Simulation summary

compound  symmetry  case  functional  remark  calculated band gap [eV]  observed
CrMnPt4Al2 intermetallic  P4mm  -  DFT-HSE06  -  0.00  -
CsGeN  P4/nmm  -  r²SCAN-L  -  2.46  -
Ca3LaTe4 (calcium lanthanum telluride)  Cmmm  -  DFT-HSE06  -  0.00  -
InAl3N2Sb2  Cmm2  -  DFT-HSE06  -  0.00  -
Cd4SSe3  Cmmm  -  SOGGA  -  0.00  -
C6H15N3O7  P21  at 1.5 GPa  r²SCAN+D3(BJ)  -  4.28  -
Pb5S2Se2Te  C2/m  -  DFT-PBEsol  -  0.26  -
BaSrAu3 intermetallic  Amm2  at 4 GPa  SOGGA  -  0.00  -
Ca4SbS2Cl  I4/mmm  at the lattice parameters of Ca4AsS2Cl  TASK  -  2.06  -
AgCN  R3m  +1% biaxial strain parallel to (11-20)  GW (G0W0 from PBEsol)  -  5.67  -
MgSc2SiO6  R-3  -  evGW0@r²SCAN  -  7.75  -
ScGa2AlN4  Pm  at 2 GPa  PBE0  -  4.80  -
3R-TaSe2  R3m  -  HSE06+D3(BJ)  -  0.00  band gap = 0 eV (a metal, no gap)
MnCoAl2 intermetallic  P4/mmm  at the lattice parameters of MnCoZn2  DFT-HSE06  -  0.00  -
CsAu2Br3 (cesium gold bromide)  Cmcm  -  DFT-PBEsol  -  1.28  -
Ta5VPt2 intermetallic  P-4m2  in the ferromagnetic phase  DFT-HSE06  -  0.00  -
Hf2V3Mo2 intermetallic  R-3m  -  DFT-HSE06  -  0.00  -
Pt5CuP (platinum copper phosphide)  P4/mmm  -  MS1  -  0.00  -
CdSiO3  P21/c  -1% uniaxial strain along [010]  DFT-PBEsol  -  2.64  unstrained CdSiO3 (P21/c): band gap = 5.1 eV (powder, 10 K, synchrotron UV-VUV luminescence excitation edge)
Ba2LaTaO6 (barium lanthanum tantalum oxide)  R-3  -  DFT-r2SCAN  -  4.19  -
PtNi6Au intermetallic  P4/mmm  ε_biax = -2.25% in the (001) plane, all other strains zero  DFT-PBEsol  -  0.00  -
LaPtSi2  Cmcm  -  rev-vdW-DF2  -  0.00  -
CS2  Pa-3  +0.8% biaxial strain parallel to (001)  SOGGA11-X  -  6.10  -
AgCu5  R32  on the lattice of RhCu5  OFR2  -  0.00  -
CoPd intermetallic  R-3m  at 6 GPa  DFT-r2SCAN  -  0.00  Pd0.5Co0.5 (alloy) at ambient pressure: band gap = 0 eV (metallic, no gap)
Y2Pt5Si2  P4/mmm  -  HSEsol  -  0.00  -
Cu2ZnCdGa2S6  P1  -  GW (G0W0 from PBE)  -  1.03  -
Pb2CN2Cl2  C2/m  -  DFT-HSE06  -  3.28  -
LaSc3As4Te4  Pm  -  M08-SO  doubtful  2.17  -
PbSnMgTe3 (lead tin magnesium telluride)  Imm2  +2% biaxial strain parallel to (100)  DFT-HSE06  -  0.31  -
Ge6O  P-31m  -  PBEsol+U  -  0.00  -
gurimite (Ba3V2O8)  -  ε_biax = +2% in the (0001) plane, all other strains zero  DFT-r2SCAN  -  4.09  unstrained Ba3V2O8 (R-3m): band gap = 3.8 eV (powder, diffuse reflectance)